Within GGA-PBEsol, ScInZnSe₃ (space group Cmcm, #63) (ε_biax = +1% in the (010) plane) is found to have an average volume per atom of 23.6 A^3/atom. Sc₂Si (space group P6̄2m, #189) was studied in OFR2, where its average volume per atom equals 19.9 A^3/atom. Within r²SCAN, rhombohedral BaTiO₃ (space group R3m, #160) (+0.5% uniaxial strain parallel to [112̄0]) is found to have an average volume per atom of 13.0 A^3/atom. Measurements on unstrained BaTiO3 (R3m) find a volume of 12.83 Å³/atom (diffraction). Within DFT-LDA, ZrRu₃B (space group Pm3̄m, #221) is found to have an average volume per atom of 13.3 A^3/atom. zinc-blende BeTe was studied in GGA-PBEsol, where its average volume per atom equals 22.1 A^3/atom. W₄Si₃Ge₅ (space group Imm2, #44) was studied in PET-OMAD-S (machine-learned potential), where its average volume per atom equals 14.3 A^3/atom. Sn2S2SeTe (space group P3m1) (-0.5% uniaxial strain along [1-100]) was studied in r2SCAN+D3(BJ), where its average volume per atom equals 25.9 A^3/atom. Within MS0, fluorite-type NiSi₂ is found to have an average volume per atom of 13.1 A^3/atom. Experimentally, NiSi2 (Fm-3m) has a volume of 13.17 Å³/atom (diffraction). Within SevenNet-l3i5 (machine-learned potential), PdGaO₂ (space group P6₃/mmc, #194) is found to have an average volume per atom of 12.0 A^3/atom. Within PET-OMAD-S+D3(BJ) (machine-learned potential), Bi₂SbAsSe₂Te₄ (space group Pm, #6) is found to have an average volume per atom of 28.0 A^3/atom. CaC2-type BaO₂ (-0.75% uniaxial strain parallel to [110]) was studied in DFT-LDA, where its average volume per atom equals 15.4 A^3/atom. When unstrained BaO2 (I4/mmm) is measured, the volume is 16.33 Å³/atom (diffraction). Within r2SCAN+SOC, Mg3CuS3Se (space group Cm) is found to have an average volume per atom of 22.2 A^3/atom. Within GGA-PBEsol, CuGeAsS (space group R3m, #160) is found to have an average volume per atom of 19.7 A^3/atom. Within OFR2, NbO (space group Pm3̄m, #221) is found to have an average volume per atom of 12.3 A^3/atom. When it is measured, the volume is 12.44 Å³/atom (diffraction). KAgO₂ (space group C2/c, #15) was studied in r2SCAN+D4, where its average volume per atom equals 19.3 A^3/atom. Within r²SCAN, RbZnBi (space group P6̄m2, #187) is found to have an average volume per atom of 36.3 A^3/atom. Al₂SnSe (space group I4̄2d, #122) was studied in PET-MAD-S 1.6 (machine-learned potential), where its average volume per atom equals 26.7 A^3/atom. Within vdW-DF3-opt1, SiC (space group P-6m2) is found to have an average volume per atom of 13.6 A^3/atom. When SiC (R3m) is measured, the volume is 10.33 Å³/atom (diffraction). Within PBE0, KTlAg4Nb2S8 (space group Pm) is found to have an average volume per atom of 29.5 A^3/atom. LiMnO₂ (space group P2/c, #13) was studied in r²SCAN, where its average volume per atom equals 9.1 A^3/atom. Experiment gives LiMnO2 (Pmmn) a volume of 9.24 Å³/atom (diffraction). Within GGA-PBEsol, AcLuTe₃ (space group Cmcm, #63) is found to have an average volume per atom of 32.9 A^3/atom. Within GGA-PBEsol, Pb₂STe (space group I4̄2d, #122) is found to have an average volume per atom of 40.3 A^3/atom. BaIrBr6 (space group R-3m) was studied in HSE, where its average volume per atom equals 31.2 A^3/atom. Mg₄Sc₄CoNi (space group Cmmm, #65) was studied in r²SCAN, where its average volume per atom equals 20.3 A^3/atom.